LiMn₃CrO₈ (R3m, rhombohedral)
functional: r2SCAN+U
DOS effective mass md* of the conduction band: 1.5 mₑ
conduction band effective density of states Nc at 300 K: 4.7e+19 cm⁻³
CB1–CB2 separation within the CBM spin channel: 0.08 eV
spin splitting between the conduction band edges: 0.21 eV
hole effective mass mh*: 3.2 mₑ
valence-band density-of-states effective mass: 6.1 mₑ

V₆CrRu₅ (Immm, orthorhombic)
functional: r2SCAN meta-GGA
modulus of elasticity in shear: 112 GPa
Young modulus: 289 GPa
Poisson's ratio: 0.29
theoretical density: 9.00 g/cc
bulk modulus of elasticity: 225 GPa
Ranganathan–Ostoja-Starzewski anisotropy index: 0.02

VCo₃In₂ (P4/mmm, tetragonal)
functional: r2SCAN meta-GGA
magnetic moment per atom: 0.03 μB per atom

Cs₃BiSe₃ (P2₁3, cubic)
functional: r2SCAN+rVV10
first-neighbor distance r(Bi–Se): 2.67 Å
first-neighbor distance r(Cs–Se): 3.53 Å

ScAg₃Au₁₂ (P4/mmm, tetragonal)
functional: r2SCAN meta-GGA
N(EF) with SOC: 0.35 per eV per atom

K2Y2NpSe6 (C2/m)
functional: r2SCAN+rVV10
conduction-band effective mass: 4.90 mₑ

tachyhydrite (CaMg₂Cl₆·12H₂O)
functional: r2SCAN+rVV10
magnitude of CQ(Mg): 0.492 MHz
Mg NQR frequency ν_NQR (highest line): 0.148 MHz
Cl-site Vzz: -1.51 ×10²¹ V/m²
EFG asymmetry parameter η at the Cl site: 0.30
magnitude of CQ(Cl): 2.97 MHz
Cl NQR frequency ν_NQR (highest line): 1.51 MHz

BaGd₂Cl₈ (C2/m, monoclinic)
functional: r2SCAN+rVV10
number of electrons in occupied 5p states per Ba atom: 6.0
VBM-referenced center of mass of the occupied Ba 5p partial DOS: -11.21 eV
number of electrons in occupied 5d states per Gd atom: 1.6
number of electrons in occupied 4f states per Gd atom: 7.1
VBM-referenced center of mass of the occupied Gd 4f partial DOS: -3.77 eV
number of electrons in occupied 3p states per Cl atom: 5.5

CaCuSi (Imm2, orthorhombic)
functional: r2SCAN meta-GGA
elastic modulus c11: 170 GPa
elastic modulus c12: 33.4 GPa
elastic modulus c13: 52.9 GPa
elastic modulus c22: 133 GPa
elastic modulus c23: 44.9 GPa
elastic modulus c33: 109 GPa

Hf2NbGa (P4/mmm)
functional: r2SCAN meta-GGA
imaginary part of the interband dielectric function at 0.5 eV: 47
imaginary part of the interband dielectric function at 0.75 eV: 31
imaginary part of the interband dielectric function at 1 eV: 27
imaginary part of the interband dielectric function at 1.25 eV: 21
imaginary part of the interband dielectric function at 1.5 eV: 19
imaginary part of the interband dielectric function at 2 eV: 18

YbV₄O₈ (P2₁/c, monoclinic)
functional: r2SCAN+U
atomic volume: 10.8 Å³/atom
measured: volume 10.64 Å³/atom (65 K, diffraction)

K₂LaPuO₄ (P2/m, monoclinic)
functional: r2SCAN meta-GGA
distance to the convex hull: 3 meV per atom
atomisation energy per atom: 5.32 eV/atom
theoretical density: 6.07 g/cc
formation energy with SOC: -2.781 eV/atom